First-principles data

- niobium monoarsenide (#109): DFT-HSE06 shear modulus (Hill average) 98.06 GPa, Young's modulus (Hill average) 249.4 GPa, elastic constant C11 305.4 GPa, elastic constant C12 153.5 GPa, elastic constant C13 123.7 GPa, elastic constant C33 245.4 GPa
- Nb4 Pt1 (#166): PET-MAD-S 1.6 (machine-learned potential) shear modulus (Hill average) 46.68 GPa, Young's modulus (Hill average) 127.6 GPa, elastic constant C11 227.2 GPa, elastic constant C12 135.3 GPa, elastic constant C13 112.4 GPa, elastic constant C33 258.5 GPa
- wurtzite zinc monoxide (#186): optB86b-vdW shear modulus (Hill average) 39.42 GPa, Young's modulus (Hill average) 108.0 GPa, elastic constant C11 195.4 GPa, elastic constant C12 118.1 GPa, elastic constant C13 103.5 GPa, elastic constant C33 205.6 GPa [experiment: shear modulus 46.8 GPa (zincite, single crystal, 298 K), Young's modulus 123.5 GPa (polycrystal, 298 K), C11 207 GPa (hexagonal, single crystal, 293 K, ultrasonic), C12 121.1 GPa (single crystal, 300 K), C13 105.1 GPa (single crystal, 300 K), C33 211 GPa]
- Mn2 Nb5 Ta5 (#51), periodic 2/2 multilayer: SevenNet-l3i5 (machine-learned potential) shear modulus (Hill average) 28.44 GPa, Young's modulus (Hill average) 81.21 GPa, Poisson's ratio (Hill average) 0.428, longitudinal speed of sound in a polycrystal 4.356 km/s, transverse speed of sound in a polycrystal 1.548 km/s, elastic Debye temperature 202.7 K
- MnCu4ZnInGa (P4/mmm), 1 + 1 superlattice: MACE-MPA-0 (machine-learned potential) (remark: doubtful: it relaxed to a cell whose proportions differ from the given one's by over 8%) shear modulus (Hill average) 27.36 GPa, Young's modulus (Hill average) 75.67 GPa, elastic constant C11 173.2 GPa, elastic constant C12 41.36 GPa, elastic constant C13 106.7 GPa, elastic constant C33 117.2 GPa
- Cd2 S1 Se1 (#156), periodic 1/1 multilayer: DFT-HSE06 shear modulus (Hill average) 17.09 GPa, Young's modulus (Hill average) 46.43 GPa, Poisson's ratio (Hill average) 0.359, longitudinal speed of sound in a polycrystal 3.892 km/s, transverse speed of sound in a polycrystal 1.827 km/s, elastic Debye temperature 203.5 K
- Ni1 Rh3 (#221): MACE-MPA-0 (machine-learned potential) shear modulus (Hill average) 119.6 GPa, Young's modulus (Hill average) 310.1 GPa, elastic constant C11 364.9 GPa, elastic constant C12 198.4 GPa, elastic constant C44 152.5 GPa, highest zone-centre vibration of the computed cell 197.8 cm⁻¹
- Cs2 S4 Se1 Te1 (#1): DFT-r2SCAN shear modulus (Hill average) 5.56 GPa, Young's modulus (Hill average) 14.83 GPa, highest zone-centre vibration of the computed cell 471.2 cm⁻¹, Poisson's ratio (Hill average) 0.333, longitudinal speed of sound in a polycrystal 2.489 km/s, transverse speed of sound in a polycrystal 1.246 km/s
- Al2 Co1 Ti2 (#107): MACE-MPA-0 (machine-learned potential) shear modulus (Hill average) 69.59 GPa, Young's modulus (Hill average) 178.8 GPa, elastic constant C11 224.9 GPa, elastic constant C12 81.14 GPa, elastic constant C13 107.9 GPa, elastic constant C33 199.7 GPa
- LaFeAl3 (Pm-3m): MACE-MPA-0 (machine-learned potential) shear modulus (Hill average) 60.84 GPa, Young's modulus (Hill average) 145.2 GPa, elastic constant C11 217.4 GPa, elastic constant C12 9.79 GPa, elastic constant C44 41.89 GPa, highest zone-centre vibration of the computed cell 423.4 cm⁻¹
- Ca2 Mo1 O8 Se1 (#13), periodic 2/2 multilayer: PET-OMat-S+D3(BJ) (machine-learned potential) shear modulus (Hill average) 40.05 GPa, Young's modulus (Hill average) 103.4 GPa, Poisson's ratio (Hill average) 0.291, longitudinal speed of sound in a polycrystal 5.726 km/s, transverse speed of sound in a polycrystal 3.110 km/s, elastic Debye temperature 441.6 K
- Ba1 Cu6 Si2 Sr1 (#115), periodic 1/1 multilayer: SevenNet-0 (machine-learned potential) shear modulus (Hill average) 24.40 GPa, Young's modulus (Hill average) 64.59 GPa, highest zone-centre vibration of the computed cell 311.9 cm⁻¹, Poisson's ratio (Hill average) 0.324, longitudinal speed of sound in a polycrystal 3.974 km/s, transverse speed of sound in a polycrystal 2.030 km/s